Crystal	Symmetry	System	Functional	Remark	Result	expt.
β-lutetium pyrosilicate	-	substitutional vanadium impurity at the silicon site, 1 in 6	r2SCAN+rVV10	doubtful	calculated widest gap near the Fermi level 2.853 eV	undoped Lu2Si2O7 (C2/m): optical gap = 7.15 eV (10 K, exciton peak in synchrotron VUV luminescence excitation)
Y2Pt2Sn	P4/mbm, no. 127	substitutional nickel impurity at the platinum site (NiPt), 1 in 12	PBEsol	-	density of states within about 0.4 eV of the Fermi level 0.519 states/eV per atom	-